Computed values

When SnPb$_3$Se$_3$Te (Pm) is calculated with LDA, the mean atomic volume is 28.2 Å³/atom.

When rock-salt columbium carbide (at 1.5 GPa) is calculated with PBEsol, the mean atomic volume is 10.9 Å³/atom. Experiment gives NbC (Fm-3m) at ambient pressure a volume of 11.16 Å³/atom (diffraction).

We ran GFN1-xTB (tight binding) on Ge3Si8C (Cm) (-3% uniaxial strain along [100]) and found that its mean atomic volume is 21.1 Å³/atom.

We ran PET-OMat-S (machine-learned potential) on Li$_4$ZrTiSi$_2$O$_{10}$ (P4mm) (+1.2% biaxial strain in the (001) plane) and found that its mean atomic volume is 10.9 Å³/atom.

When CdHgSSe (P3m1) (+1.6% uniaxial strain along [0001]) is calculated with PBEsol+D3, the mean atomic volume is 25.7 Å³/atom.

When TiTaS$_2$Te$_2$ (P$\bar{6}$m2) (at 1 GPa) is calculated with r²SCAN+rVV10, the mean atomic volume is 22.5 Å³/atom.

When cubic perovskite PbMoO$_3$ is calculated with PBEsol+U, the mean atomic volume is 12.6 Å³/atom.

We ran PBE on Ca2SSe (P-6m2) and found that its mean atomic volume is 30.8 Å³/atom.

When CoPtPdNi (Pm) (+1% biaxial strain in the (001) plane) is calculated with EAM (force field), the mean atomic volume is 12.9 Å³/atom.

When SiWO$_5$ (I4mm) (at 6 GPa) is calculated with PBE+D3(BJ)+SOC, the mean atomic volume is 14.3 Å³/atom.

We ran PET-OMat-S (machine-learned potential) on NbNiSi$_4$ (R$\bar{3}$m) and found that its mean atomic volume is 15.0 Å³/atom.

When Fe4O3S3 (R32) is calculated with PBE (remark: not the ground state; doubtful: the run may have ended in a false, metastable or unconverged electronic or spin state), the mean atomic volume is 12.3 Å³/atom.

We ran PET-OMAD-S (machine-learned potential) on Cu3PS4 (Pmn21) and found that its mean atomic volume is 16.7 Å³/atom. In experiments on it, the volume is 17.52 Å³/atom (diffraction).

When AgCrS$_2$ (silver chromium disulfide) (R3m) is calculated with PBE, the mean atomic volume is 18.5 Å³/atom. Measurements on AgCrS2 (R3m) find a volume of 18.11 Å³/atom (diffraction).

When Ga$_2$AlAs$_3$ (P$\bar{4}$m2) (+1.5% biaxial strain in the (110) plane) is calculated with PET-MAD-S 1.6 (machine-learned potential), the mean atomic volume is 23.2 Å³/atom.

We ran PBE+D3(BJ) on ZrPCl (P3m1) (-1.6% biaxial strain in the (0001) plane) and found that its mean atomic volume is 22.3 Å³/atom.

We ran LDA on HfN (hafnium(III) nitride) (P6$_3$mc) and found that its mean atomic volume is 14.1 Å³/atom. Experimentally, HfN (Fm-3m) has a volume of 11.53 Å³/atom (diffraction).

We ran PBEsol on TlNbO$_4$ (Cmmm) and found that its mean atomic volume is 13.2 Å³/atom.

When Sc$_2$InAlN$_4$ (P4/mmm) (-0.5% uniaxial strain along [001]) is calculated with PET-OMAD-S (machine-learned potential), the mean atomic volume is 10.9 Å³/atom.

We ran r2SCAN on HfSiC$_2$ (P3m1) and found that its mean atomic volume is 13.1 Å³/atom.

When RbBF$_4$ (rubidium fluoroborate) (Cmcm) is calculated with PBEsol, the mean atomic volume is 18.1 Å³/atom. When RbBF4 (Pnma) is measured, the volume is 15.61 Å³/atom (diffraction).

We ran MS2 on beta-cobalt monoaluminide (at 9 GPa) and found that its mean atomic volume is 10.8 Å³/atom.

We ran MACE-MPA-0 (machine-learned potential) on Ta5SiC6 (P31m) and found that its mean atomic volume is 12.6 Å³/atom.

We ran PBEsol on Cs$_2$AgAsCl$_6$ (P4/mmm) and found that its mean atomic volume is 27.5 Å³/atom.

When Ag (Fm-3m) (-1.5% uniaxial strain along [110]) is calculated with PBEsol, the mean atomic volume is 16.6 Å³/atom. When unstrained Ag (Fm-3m) is measured, the volume is 17.05 Å³/atom (293 K, diffraction).

When ZrTiSi$_4$ (Amm2) (at 12 GPa) is calculated with CHGNet 0.3.0 (machine-learned potential), the mean atomic volume is 14.3 Å³/atom.

When IrCo (R-3m) (-0.8% biaxial strain in the (0001) plane) is calculated with PET-OMat-S (machine-learned potential), the mean atomic volume is 12.7 Å³/atom.

When SnGe (P6$_3$mc) is calculated with GFN1-xTB (tight binding), the mean atomic volume is 28.3 Å³/atom.

When HfZr$_3$N$_4$ (P$\bar{6}$m2) is calculated with r2SCAN, the mean atomic volume is 11.9 Å³/atom.

We ran LDA on Ba$_2$TiSnO$_6$ (P4/mmm) and found that its mean atomic volume is 13.0 Å³/atom.

When Pb$_2$TiTaO$_6$ (Fm$\bar{3}$m) (at 4 GPa) is calculated with PBEsol, the mean atomic volume is 12.4 Å³/atom.

We ran MACE-MPA-0 (machine-learned potential) on K2GeF6 (P-3m1) and found that its mean atomic volume is 15.2 Å³/atom. When it is measured, the volume is 14.13 Å³/atom (diffraction).